Calculated properties

crystal	space group	system	functional	remark	result	experiment
CaMnSi (calcium manganese silicide)	P4/nmm	-	DFT (PBE)	-	density of states within about 0.2 eV of the Fermi level 0.716 states/eV per atom; spin polarisation near the Fermi level -17.46 %; largest spin moment on one atom 2.066 μB	ordered moment = 2.84 μB (powder, for Mn, neutron diffraction)
TiPdGe (titanium palladium germanide)	P-62m	(10-10) slab, 15.1 Å slab	DFT (PBEsol)	-	work function 4.53 eV	-
Li2ClF	P4/mmm	(110) slab, 7.2 Å slab	HSE06@PBE	doubtful: the cells may differ in a second way, such as a distortion that only some of them made, so their differences needn't come from the stated change	computed band gap 7.68 eV	-
ZnCdSeS	Pm	-	DFT (PBEsol)	-	formation energy -0.65 eV/atom	-
Fe-Ni-In compound FeNi6In	P4/mmm	-	MACE-MPA-0 (machine-learned potential)	-	formation energy -0.06 eV/atom	-
MgCd5S5Se	P31m	(10-10) slab, 18.6 Å slab	HSE06@PBE	-	electron affinity 4.17 eV	-
ScGa3O6	R3	-	DFT (PBE)	doubtful	hole mass (harmonic mean over directions) 1.950 m_e	-
K3AuGe4 (potassium gold germanide)	Pmmn	-	r2SCAN meta-GGA	-	volume 30.3 Å³/atom	volume = 30.13 Å³/atom (diffraction)
AlB2	P6/mmm	Pb substituting for Al, 1 in 18	revPBE	-	density of states within about 0.4 eV of the Fermi level 0.115 states/eV per atom	-
1T-SnSe2	P-3m1	sheet, 4 layers	PBE+D3(BJ)	-	cleavage energy 0.38 J/m2	-
NaLiNb2O6	R3	-	DFT (PBEsol)	-	density 4.565 g/cm³; mean distance to the nearest neighbour 1.957 Å; mean distance from Li to its 6 nearest neighbours 2.205 Å; mean distance from Na to its 6 nearest neighbours 2.400 Å	-
anatase-type SnO2	-	-	revTPSS	-	volume 13.9 Å³/atom	SnO2 (P42/mnm): volume = 11.92 Å³/atom (diffraction)
SnSi2Ge3	P3m1	B substituting for Si (site 1 of 2), 25% B	DFT-LDA	-	lattice constant a 3.891 Å; lattice constant c 9.833 Å; mean distance from the doped site to its 4 nearest neighbours 2.222 Å; change in volume per atom -6.482 %	-
hcp Ir	P63/mmc	(10-10) slab, 11.9 Å slab	MEAM (force field)	-	surface energy 2.86 J/m2	-
sinoite (Si2N2O)	-	(010) slab, 5.5 Å slab	DFT-LDA	doubtful: it includes the strain energy of another functional's geometry	surface energy 2.33 J/m2	-
CuAu-ordered InGaP2	P-4m2	-	MACE-MPA-0 (machine-learned potential)	-	volume 23.8 Å³/atom	-
monoclinic HfO2	P21/c	(001) surface, 5.3 Å film	DFT (PBE)	-	surface energy 1.12 J/m2	-
Mg3Zn2O5 (magnesium zinc oxide)	I4/mmm	-	DFT (PBE)	-	lattice constant a 3.031 Å; lattice constant c 21.44 Å; density 4.783 g/cm³; mean distance to the nearest neighbour 2.126 Å; shortest distance between two atoms 2.109 Å	-
H2CdO2	P-3m1	neutral O vacancy, under -1.6% of biaxial strain in the (0001) plane (on the ordered crystal's own axes), 45-atom cell, from the pure elements	PBE+D3(BJ)	-	formation energy 3.26 eV	-
IrTe2	P-3m1	-	r2SCAN+rVV10	-	density of states within about 0.4 eV of the Fermi level 0.502 states/eV per atom	-
tetragonal zircon VBiO4	I41/amd	-	HSE06 hybrid DFT	-	computed smallest direct gap 3.678 eV	-
V3B2 (vanadium boride)	P4/mbm	(100) slab, 5.7 Å slab	r2SCAN meta-GGA	-	computed band gap 0.00 eV	bulk V3B2 (P4/mbm): band gap = 0 eV (metallic, no gap)
ZrTaCN	P3m1	(11-20) surface, 7.9 Å film	DFT (PBE)	-	surface energy 2.92 J/m2	-
Ge5Si3	R3m	neutral Ge vacancy (site 4 of 10), 48-atom cell	DFT (PBEsol)	-	mean outward shift of the defect site's first shell of neighbours -0.397 Å; largest shift of a host atom 0.561 Å	-
Hf3ZrSe3STe4	Cm	-	DFT-LDA	doubtful: it includes the strain energy of another functional's geometry	energy of mixing from Hf3ZrSe4Te4 and Hf3ZrS4Te4 in the Cm structure 0.814 meV/atom	-
MoWTe4	C2/m	Sb substituting for Mo, 1 in 4	r2SCAN+rVV10	-	computed gap between filled and empty levels 0.000 eV	-
Tl3SiF7	P4/mbm	-	r2SCAN meta-GGA	-	electron effective mass 0.47 m_e	-
Pb4SnSeS4	Imm2	-	PET-MAD-S 1.6 (machine-learned potential)	-	formation energy -0.64 eV/atom	-
cristobalite-type BAsO4	-	neutral B vacancy (VB), 30-site supercell	DFT (PBE)	-	net spin moment of the cell 1 μB; largest spin moment on one atom 0.386 μB	-
Na2S3 (sodium sulfide)	Cmc21	-	HSE03	-	computed band gap 2.01 eV	-
antifluorite Mg2Si	-	-	r2SCAN meta-GGA	-	volume 21.1 Å³/atom	volume = 21.34 Å³/atom (diffraction)
α-AlLiO2	-	(11-20) slab, 8.4 Å slab	PBE+D3	-	computed smallest direct gap 3.535 eV	-